crystal & symmetry & system & observed & functional & result \\
\hline
cubic gallium(III) antimonide & - & - & a = 6.095 Å (zincblende), density = 5.6 g/cm³ (solid at its melting point) & DFT-PBEsol & lattice constant a 6.111 Å; density 5.572 g/cm³; mean distance to the nearest neighbour 2.646 Å; shortest distance from Ga to its first shell of neighbours 2.646 Å; longest distance from Ga to its first shell of neighbours 2.646 Å \\
ZrTa$_2$ & I4/mmm & - & - & DFT-PBEsol & lattice constant a 3.349 Å; lattice constant c 10.26 Å; density 13.08 g/cm³; mean distance to the nearest neighbour 2.844 Å; shortest distance from Ta to its first shell of neighbours 2.763 Å; longest distance from Ta to its first shell of neighbours 3.349 Å \\
Ho5Pr3CoCd3 & P63mc & - & - & DFT-PBE & lattice constant a 10.47 Å; lattice constant c 7.067 Å \\
ordered Y$_2$Mg$_{0.5}$Zn$_{0.5}$Se$_4$ & F$\bar{4}$3m & under 0.5 GPa pressure & - & DFT-PBE & lattice constant a 11.57 Å; density 4.619 g/cm³; mean distance to the nearest neighbour 2.645 Å; shortest distance from Mg to its first shell of neighbours 2.592 Å; longest distance from Mg to its first shell of neighbours 2.592 Å; change in volume -0.918 % \\
ZrHf$_2$Si$_2$Ge & Cmmm & under 15 GPa pressure & - & DFT-PBE & lattice constant a 3.834 Å; lattice constant b 4.524 Å; lattice constant c 11.34 Å; density 9.744 g/cm³; mean distance to the nearest neighbour 2.674 Å; mean distance from the Hf site to its 12 nearest neighbours 2.870 Å \\
monoclinic LaScTa2O8 & Cm & (001) in-plane biaxial strain of +1.5% & - & DFT-PBEsol & lattice constant a 15.18 Å; lattice constant b 3.947 Å; lattice constant c 5.454 Å; density 6.870 g/cm³; mean distance to the nearest neighbour 1.985 Å; shortest distance from Ta to its first shell of neighbours 1.832 Å \\
La$_2$PbS$_4$ & I$\bar{4}$2d & +3% [110] uniaxial strain & - & DFT-PBE & lattice constant a 8.892 Å; lattice constant c 8.744 Å; density 5.898 g/cm³; mean distance to the nearest neighbour 2.912 Å; shortest distance from Pb to its first shell of neighbours 2.986 Å; longest distance from Pb to its first shell of neighbours 3.258 Å \\
SrSiSb & R3 & under 1.5 GPa pressure & - & DFT-PBEsol & lattice constant a 10.18 Å; lattice constant c 11.29 Å; density 4.677 g/cm³; mean distance to the nearest neighbour 2.737 Å; shortest distance from Sr to its first shell of neighbours 3.077 Å; longest distance from Sr to its first shell of neighbours 3.715 Å \\
GaI$_3$O$_9$ & P6$_3$ & biaxially strained by +2.4% in the (0001) plane & unstrained GaI3O9 (P63): a = 9.092, c = 5.286 Å (290 K, X-ray structure refinement) & DFT-PBE & lattice constant a 9.437 Å; lattice constant c 5.319 Å; density 4.812 g/cm³; mean distance to the nearest neighbour 1.850 Å; shortest distance from Ga to its first shell of neighbours 2.015 Å; longest distance from Ga to its first shell of neighbours 2.027 Å \\
ordered AlAs$_{0.5}$Sb$_{0.5}$ & P$\bar{4}$m2 & - & - & DFT-PBEsol & lattice constant a 4.185 Å; lattice constant c 5.919 Å; density 4.014 g/cm³; mean distance to the nearest neighbour 2.533 Å; shortest distance from Al to its first shell of neighbours 2.501 Å; longest distance from Al to its first shell of neighbours 2.628 Å \\
titania(B) & C2/m & biaxially strained by +2.4% in the (010) plane & TiO2 (C2/m): a = 12.197, b = 3.754, c = 6.535 Å (on the paper's own axes); unstrained TiO2 (TiO2(B), monoclinic, C2/m): density = 3.73 g/cm³ & DFT-PBEsol & lattice constant a 12.47 Å; lattice constant b 3.662 Å; lattice constant c 6.694 Å; density 3.629 g/cm³; mean distance to the nearest neighbour 1.856 Å; shortest distance from Ti to its first shell of neighbours 1.781 Å \\
ordered Ba$_{0.5}$Sr$_{0.5}$ZrO$_3$ & Fm$\bar{3}$m & - & - & DFT-PBEsol & lattice constant a 8.317 Å; density 5.811 g/cm³; mean distance to the nearest neighbour 2.252 Å \\
BaHfN2 & R3m & +2.4% biaxial strain in the (0001) plane & - & DFT-PBEsol & lattice constant a 3.722 Å; lattice constant c 20.05 Å; density 7.120 g/cm³; mean distance to the nearest neighbour 2.141 Å; shortest distance from Ba to its first shell of neighbours 2.507 Å; longest distance from Ba to its first shell of neighbours 2.507 Å \\
VAg$_3$ & Pm$\bar{3}$m & - & - & DFT-PBE & lattice constant a 4.130 Å; density 8.828 g/cm³; mean distance to the nearest neighbour 2.920 Å \\
Sn3GeO8 & P2 & - & - & DFT-PBEsol & lattice constant a 4.650 Å; lattice constant b 5.653 Å; lattice constant c 5.140 Å; density 6.844 g/cm³; mean distance to the nearest neighbour 1.964 Å; β of the conventional cell 91.31 ° \\
NbW$_3$CN$_3$ & Cm & biaxially strained by +1.5% in the (001) plane & - & DFT-PBE & lattice constant a 5.811 Å; lattice constant b 5.910 Å; lattice constant c 5.784 Å; density 13.50 g/cm³; mean distance to the nearest neighbour 2.208 Å; shortest distance from Nb to its first shell of neighbours 2.223 Å \\
SnBi & Cmce & - & - & DFT-PBE & lattice constant a 11.32 Å; lattice constant b 6.483 Å; lattice constant c 6.593 Å; density 8.998 g/cm³; mean distance to the nearest neighbour 3.233 Å; shortest distance from Sn to its first shell of neighbours 3.129 Å \\
PbSn$_2$O$_3$ & P2$_1$/m & - & - & DFT-PBEsol & lattice constant a 6.216 Å; lattice constant b 3.907 Å; lattice constant c 9.038 Å; density 7.492 g/cm³; mean distance to the nearest neighbour 2.199 Å; β of the conventional cell 95.78 ° \\
La$_2$NiSiS$_6$ & P4/mmm & under 10 GPa pressure & - & DFT-PBEsol & lattice constant a 4.409 Å; lattice constant c 8.774 Å; density 5.423 g/cm³; mean distance to the nearest neighbour 2.364 Å; shortest distance from S to its first shell of neighbours 2.190 Å; longest distance from S to its first shell of neighbours 2.204 Å \\
Al2AsP & P-4m2 & -3% uniaxial strain along [001] & - & DFT (LDA) & lattice constant a 3.954 Å; lattice constant c 5.365 Å; density 3.165 g/cm³; mean distance to the nearest neighbour 2.376 Å; shortest distance from P to its first shell of neighbours 2.362 Å; longest distance from P to its first shell of neighbours 2.362 Å \\
ordered In$_{0.5}$Ga$_{0.5}$As$_{0.5}$Sb$_{0.5}$ & Pm & biaxially strained by -1.5% in the (010) plane & - & DFT-PBEsol & lattice constant a 7.361 Å; lattice constant b 4.366 Å; lattice constant c 10.41 Å; density 5.675 g/cm³; mean distance to the nearest neighbour 2.540 Å; shortest distance from As to its first shell of neighbours 2.432 Å \\
SrMnBi$_2$ & I$\bar{4}$m2 & +2.25% [110] uniaxial strain & - & DFT-PBEsol & lattice constant a 4.553 Å; lattice constant c 22.11 Å; density 8.126 g/cm³; mean distance to the nearest neighbour 3.045 Å; shortest distance from Mn to its first shell of neighbours 2.787 Å; longest distance from Mn to its first shell of neighbours 2.787 Å \\
gallium(III) phosphide & R$\bar{3}$m & under 4 GPa pressure & GaP (zinc blende, F-43m) at ambient pressure: density = 4.1 g/cm³ (direct measurement) & DFT (LDA) & lattice constant a 3.741 Å; lattice constant c 18.66 Å; density 4.435 g/cm³; mean distance to the nearest neighbour 2.245 Å; shortest distance from Ga to its first shell of neighbours 2.315 Å; longest distance from Ga to its first shell of neighbours 2.381 Å \\
CaRu2ZrO6 & R32 & at 5 GPa & - & DFT-PBEsol & lattice constant a 5.588 Å; lattice constant c 11.72 Å; density 6.747 g/cm³; mean distance to the nearest neighbour 2.020 Å; shortest distance from Ca to its first shell of neighbours 2.184 Å; longest distance from Ca to its first shell of neighbours 2.184 Å \\